Calculated properties

| compound | space group | system | theory | remark | result | observed |
|---|---|---|---|---|---|---|
| HfWTi2O8 | Pm | +1% biaxial strain in the (001) plane | PBEsol | doubtful | near-Fermi-level density of states (DOS, window half-width ≈ 0.4 eV) 0.430 states/eV per atom | - |
| MnAuSb | F-43m | on the lattice of MnPtSb | PBE | - | net magnetic moment μ 1.50 μB/atom | - |
| AgPd₂FeO₄ | #12 | - | PBEsol | - | near-Fermi-level density of states (DOS, window half-width ≈ 0.2 eV) 0.647 states/eV per atom; spin polarisation near the Fermi level -26.51 %; highest spin moment of any atom 1.704 Bohr magnetons | - |
| RuPb₂SbO₆ | #123 | at 4 GPa | PBE | - | V/N 13.1 Å3/atom | - |
| tungsten telluride | - | two-dimensional crystal, +0.5% biaxial strain in its plane | PBEsol | without LO-TO splitting | maximum zone-center phonon frequency (no LO-TO splitting) 248 1/cm | - |
| ReSSe | #160 | - | r²SCAN+D3(BJ) | - | unit-cell edge length a 3.211 Å; lattice constant c 18.80 Å; crystallographic density D_x 8.817 g/cm3; mean nearest-neighbour (NN) spacing 2.428 Å | - |
| LaAlInN3 | P3m1 | - | PET-MAD-S 1.6 (machine-learned potential) | without LO-TO splitting | maximum zone-center phonon frequency (no LO-TO splitting) 602 1/cm | - |
| HfZrS₄ | #115 | - | PBEsol | without LO-TO splitting | maximum zone-center phonon frequency (no LO-TO splitting) 375 1/cm | - |
| AgCuIn₂ | #25 | - | LAK | doubtful: it includes the strain energy of another functional's geometry | E_f 0.15 eV atom⁻¹ | - |
| TaWAl₆ | #123 | - | r2SCAN | doubtful: it includes the strain energy of another functional's geometry | E_f -0.26 eV atom⁻¹ | - |
| K2CaC2O6 | R-3m | +4.5% uniaxial strain along [1-100], other dimensions held | MACE-MPA-0+D3(BJ) (machine-learned potential) | - | strain energy per atom 10.67 meV atom⁻¹; uniaxial stress σ (positive in tension) 5.119 GPa | - |
| MoReS₂Te₂ | #44 | - | PBEsol | - | V/N 21.3 Å3/atom | - |
| MgCu₂ | #227 | - | PET-OMAD-S (machine-learned potential) | - | V/N 13.9 Å3/atom | volume = 14.42 Å³/atom (diffraction) |
| WMoTe₄ | - | two-dimensional crystal | PBE | - | near-Fermi-level density of states (DOS, window half-width ≈ 0.2 eV) 0.184 states/eV per atom | - |
| InGa₃Te₄ | #156 | +1% biaxial strain in the (0001) plane | PBE+D3(BJ) | - | unit-cell edge length a 4.175 Å; lattice constant c 16.66 Å; crystallographic density D_x 5.510 g/cm3; mean nearest-neighbour (NN) spacing 2.634 Å; shortest bond length from Te to its first coordination sphere 2.707 Å; maximum first-shell Te–neighbour separation r_max 2.820 Å | - |
| hafnium dioxide | #137 | -0.8% uniaxial strain along [100] | MACE-MPA-0 (machine-learned potential) | - | strain energy per atom 0.421 meV atom⁻¹; uniaxial stress σ (positive in tension) -1.529 GPa | - |